We ran DFT (LDA) on barium hydride iodide (No. 129) (shear strain of +3.38% between the [100] and [001] directions) and found that its electron band mass is 0.45 m₀.

We ran DFT (PBE) on stannic oxide (No. 180) and found that its average volume per atom is 23.2 Å^3/atom. Experiment gives SnO2 (P42/mnm) a volume of 11.92 Å³/atom (diffraction).